First-principles data

Q: What does HISS give for the (100) face of orthorhombic Ti5Si (titanium silicide) (space group Cmmm) (3.9 Å thin film)?
A: The work function is 3.67 eV.

Task: estimate the r2SCAN+D3(BJ) result for neutral In on the Hf site (InHf) (14-fold site) in hexagonal Hf6PtIn2 intermetallic (space group P-62m) (supercell size: 27 atoms).
Answer: density of states within about 0.4 eV of the Fermi level 0.740 states/eV per atom

Q: What does r2SCAN give for the (11-20) surface of SnGe4Se2Te3 (space group R3m) (6.2 Å film) (remark: doubtful: the cell's symmetry or starting geometry may have kept it from a lower structure)?
A: The theoretical band gap is 0.84 eV.

Task: estimate the HSE06 result for a substitutional S impurity at the Te site (STe) (site 1 of 3) in a sheet of ordered W0.5Mo0.5Se0.5Te1.5 (substituted fraction x = 1/18).
Answer: theoretical widest gap near the Fermi level 1.612 eV and theoretical gap between filled and empty levels 1.612 eV

Task: estimate the HSE06 result for the (11-20) surface of CaAuAs (space group P63mc) (11.0 Å film).
Answer: electron affinity 3.11 eV

Q: What does PBEsol give for the (101) face of tetragonal Y5PtZn4 intermetallic (space group P4/mmm) (10.4 Å thin film)?
A: The surface energy is 1.38 J/m².

Q: What does PBEsol give for a substitutional N impurity at the O site (NO) (site 1 of 3) in monoclinic LaIrO5 (lanthanum iridium oxide) (space group C2/c) (doped with 10% nitrogen)?
A: The density of states within about 0.4 eV of the Fermi level is 0.514 states/eV per atom, the spin polarisation near the Fermi level is 9.74 %, the net spin moment of the cell is 0.914 μB and the largest spin moment on one atom is 0.158 μB.

Q: What does HSE06 give for orthorhombic WAl3 intermetallic (space group Pmm2)?
A: The density of states within about 0.4 eV of the Fermi level is 0.250 states/eV per atom.

Q: What does HISS give for the (110) face of tetragonal TaMo8 intermetallic (space group I4/mmm) (6.7 Å thin film) (remark: doubtful: it includes the strain energy of another functional's geometry)?
A: The surface energy is 3.66 J/m².

Q: What does TM give for orthorhombic Ag3In intermetallic (space group Fmmm) (remark: doubtful)?
A: The density of states within about 0.4 eV of the Fermi level is 0.329 states/eV per atom.

Task: estimate the LDA result for a nanosheet of trigonal Pb2CdI6 (lead cadmium iodide) (space group P-31m) (1-layer slab).
Answer: electron affinity 4.08 eV

Task: estimate the r2SCAN result for the (0001) face of hexagonal Mg3YCu3 intermetallic (space group P63/m) (10.9 Å thin film).
Answer: mean distance to the nearest neighbour 2.644 Å, distance between the film's outermost nuclei 9.197 Å and shortest distance between two atoms 2.557 Å

Q: What does HSE06 give for the (010) surface of PdNiSn4 (space group P21/c) (10.4 Å film) (remark: doubtful: the cells may differ in a second way, such as a distortion that only some of them made, so their differences needn't come from the stated change)?
A: The work function is 4.32 eV.

Task: estimate the PBEsol result for double perovskite Sr2CoOsO6 (space group I4/m).
Answer: density of states within about 0.4 eV of the Fermi level 0.678 states/eV per atom, spin polarisation near the Fermi level 7.71 % and largest spin moment on one atom 2.572 μB

Task: estimate the HSE06 result for a substitutional W impurity at the Zr site (WZr) in tetragonal ordered Hf1.5Zr0.5Rh (space group P4mm) (substituted fraction x = 1/4).
Answer: density of states within about 0.4 eV of the Fermi level 0.520 states/eV per atom

Q: What does vdW-DF3-opt2 give for tetragonal ordered Sr2Zn0.5Cd0.5Ge2OS6 (space group P-4)?
A: The volume is 23.2 Å³ per atom.

Q: What does r2SCAN+rVV10 give for Ga substituting for Al in TaRuCoAl (space group F-43m) (1 in 8)?
A: The substitution energy is 0.57 eV.

As measured, PbS (Fm-3m) has an ionisation energy of 5 eV (photoemission threshold).
Q: What does r2SCAN give for the (010) face of monoclinic PbS (lead sulfide) (space group P21/m) (6.0 Å thin film)?
A: The ionization potential is 5.45 eV.

Task: estimate the r2SCAN+SOC result for a neutral native Zn interstitial (Zn_i) in hexagonal Zr4ZnN3 (zirconium zinc nitride) (space group P63/mmc) (48-site supercell, all Δμ = 0 relative to the elemental phases) (remark: doubtful: it includes the strain energy of another functional's geometry).
Answer: defect formation energy -1.16 eV

Q: What does HSE06 give for the orthorhombic ordered HfZr0.5Ti0.5N(010) surface (space group Amm2) (3.7 Å thin film)?
A: The work function is 3.75 eV.

Experiment gives In0.5Al0.5P (alloy, F-43m) a smallest direct gap of 2.69 eV (film, 5 K).
Task: estimate the PBEsol+D3 result for a substitutional Si impurity at the P site (SiP) (site 1 of 6) in monoclinic ordered In0.5Al0.5P (space group Pm) (substituted fraction x = 1/12).
Answer: theoretical widest gap near the Fermi level 0.930 eV and theoretical gap between filled and empty levels 0.000 eV

Task: estimate the HSE06 result for rhombohedral Mg2InN (magnesium indium nitride) (space group R-3m) (remark: doubtful).
Answer: density of states within about 0.4 eV of the Fermi level 0.182 states/eV per atom

Q: What does HSE06 give for the hexagonal ordered Cs0.5Rb0.5YSe2(11-20) surface (space group P-6m2) (6.3 Å thin film)?
A: The electron affinity is 1.96 eV.

Task: estimate the r2SCAN result for a neutral Se vacancy in CsGaSe2 (space group C2/c) (32-atom cell, from the pure elements).
Answer: defect formation energy 2.42 eV

Task: estimate the r2SCAN result for the (001) surface of LaFeSi2 (space group Cmcm) (4.0 Å film).
Answer: density of states within about 0.2 eV of the Fermi level 0.644 states/eV per atom, spin polarisation near the Fermi level 2.15 % and largest spin moment on one atom 2.215 μB

Task: estimate the PET-MAD-S 1.6 (machine-learned potential) result for tetragonal KTaN2 (potassium tantalum nitride) (space group I-42d).
Answer: shear modulus (Hill average) 21.74 GPa, Young's modulus (Hill average) 57.41 GPa, elastic constant C11 105.7 GPa, elastic constant C12 26.22 GPa, elastic constant C13 38.53 GPa and elastic constant C33 67.35 GPa

Q: What does TM give for a neutral native Ag interstitial (Ag_i) in tetragonal Au5AgSi (gold silver silicide) (space group P4/mmm) (supercell size: 28 atoms)?
A: The density of states within about 0.4 eV of the Fermi level is 0.296 states/eV per atom.

Q: What does HSE12s give for tetragonal ordered W0.5Mo0.5Ge0.25Si1.75 (space group P4mm)?
A: The density of states within about 0.4 eV of the Fermi level is 0.075 states/eV per atom.

Task: estimate the SevenNet-0 (machine-learned potential) result for substitutional Sn (SnW) in W (substituted fraction x = 1/54).
Answer: substitution energy 1.02 eV

Q: What does PBEsol give for the hexagonal Ge2 Mo3 Si1 Ti3(10-10) surface (space group P-62m) (6.0 Å thin film)?
A: The density of states within about 0.2 eV of the Fermi level is 0.963 states/eV per atom.

Task: estimate the r2SCAN+rVV10 result for a substitutional N impurity at the S site (NS) (site 6 of 10) in trigonal ZrTi2Sn2S10 (zirconium titanium tin sulfide) (space group P3m1) (substituted fraction x = 1/30).
Answer: net spin moment of the cell 1 μB and largest spin moment on one atom 0.729 μB

Q: What does PBEsol+SOC give for monoclinic Cu1 O8 P2 Sr2 (space group C2/m) (remark: not the ground state)?
A: The largest spin moment on one atom is 0.602 μB and the largest orbital moment on one atom, in size is 0.031 μB.